First-principles data

Task: estimate the rVV10 result for Mn4Pd3Ni (No. 139) (at the lattice parameters of Mn4Co3Ni).
Answer: theoretical band gap 0.00 eV

Q: What does GGA-PBEsol give for B-Ta2O5 (C2/c)?
A: The electron effective mass is 1.80 electron masses.

Task: estimate the r²SCAN result for Ni4In3Sn2Sb (No. 156).
Answer: density of states within about 0.2 eV of the Fermi level 0.364 states/eV per atom

Q: What does LDA+SOC give for MoGaOF2 (No. 123)?
A: The density of states within about 0.2 eV of the Fermi level is 0.623 states/eV per atom.

Task: estimate the rVV10 result for Mn3FeNi4 (P4/mmm).
Answer: elastic constant C13 155.2 GPa, elastic constant C33 194.2 GPa, elastic constant C44 110.2 GPa, largest spin moment on one atom 3.470 μB, magnetocrystalline anisotropy (positive for an easy axis) -0.039 meV/atom and magnetocrystalline anisotropy per volume (positive for an easy axis) -0.507 MJ/m³

Task: estimate the SCAN+rVV10 result for ordered Hf0.5Zr0.5S0.5Te0.5Se (No. 6) (remark: doubtful: it includes the strain energy of another functional's geometry).
Answer: formation energy -1.43 eV per atom

Q: What does vdW-DF-cx+U give for Ca2MnSbO6 (No. 12) (under +3.6% shear between [001] and [010]) (remark: not the ground state)?
A: The magnetic moment is 0.40 μB per atom.

Q: What does r²SCAN give for Sr2MgPd4Sb3 (P-4m2) (+2.4% biaxial strain in the (100) plane)?
A: The theoretical band gap is 0.00 eV.

Q: What does HSE give for a freestanding sheet of argentous fluoride (AgF) (in-plane strain: +1%, biaxial)?
A: The theoretical smallest direct gap is 3.291 eV.

Q: What does GGA-PBEsol give for Nb8Fe (No. 139)?
A: The lowest optical phonon at the zone centre (negative if imaginary) is 104.8 cm⁻¹.

Q: What does r²SCAN give for BaSrZn6In (No. 156)?
A: The density of states within about 0.4 eV of the Fermi level is 0.441 states/eV per atom.

Q: What does r²SCAN give for VZnGa (P63/mmc)?
A: The density of states within about 0.2 eV of the Fermi level is 0.564 states/eV per atom, the spin polarisation near the Fermi level is 6.13 % and the largest spin moment on one atom is 1.651 μB.

Task: estimate the GGA-PBEsol result for ordered Mg0.5Hg0.5S0.75Te0.25 (No. 47).
Answer: density of states within about 0.2 eV of the Fermi level 0.185 states/eV per atom

As measured, SiO2 (P3121) has a volume of 12.58 Å³/atom (diffraction).
Q: What does CHGNet 0.3.0 (machine-learned potential) give for beta-cristobalite SiO2 (I-42d)?
A: The volume is 15.8 Å³ per atom.

Q: What does BEEF-vdW give for Sc2RuNi (No. 123)?
A: The volume is 16.3 Å³ per atom.

Task: estimate the r²SCAN result for CaMg2Ge2 (No. 139) (remark: without LO-TO splitting).
Answer: highest zone-center phonon 298 cm⁻¹